DFT results

With GGA-PBE, we obtain for the (0001) surface of alpha-Ti (P63/mmc) (13.7 Å film) a theoretical energy gap of 0.0 eV. Experiment gives bulk Ti (P63/mmc) a band gap of 0 eV (a metal, no gap). With GGA-PBE, we obtain for the (110) surface plane of Ni2Si (Fm-3m) (5.6 Å thick) a theoretical energy gap of 0.0 eV. In the lab, bulk Ni2Si (Pnma) shows a band gap of 0 eV (metallic, no gap). With HSE06@PBE, we obtain for a 2D sheet of ordered In0.5Ga0.5S (P6_3mc) (3 layers thick) a theoretical energy gap of 1.9 eV. Calculations on the (110) surface plane of Sn2F3I (Cmcm) (12.2 Å thick) with PBEsol+D3 yield a theoretical energy gap of 2.7 eV. With GLLB-SC, we obtain for the (001) surface of rock-salt PbS (Fm-3m) (11.7 Å film) a theoretical energy gap of 2.2 eV. Experiment gives bulk PbS (Fm-3m) a band gap of 0.41 eV (bulk). Calculations on InScTe3 (Cm) with LDA yield a theoretical energy gap of 0.0 eV. With r²SCAN, we obtain for Ga2AlInP4 (Pm) a theoretical energy gap of 1.6 eV. With HSE06, we obtain for SnF2 (P4_12_12) a theoretical energy gap of 4.3 eV. With GGA-PBEsol, we obtain for the (11-20) surface of SnGeSSe (R3m) (4.0 Å film) a theoretical energy gap of 1.1 eV. With HSE03, we obtain for cubic CsPbBr3 a theoretical energy gap of 2.3 eV. With PBE+D3(BJ), we obtain for the (100) surface of Mg3SSeTe (Imm2) (6.4 Å film) a theoretical energy gap of 2.2 eV. Calculations on InGaS3 (Cc) with r²SCAN yield a theoretical energy gap of 1.8 eV. In experiments on InGaS3 (P61), the band gap is 2.73 eV (imaging spectroscopic ellipsometry).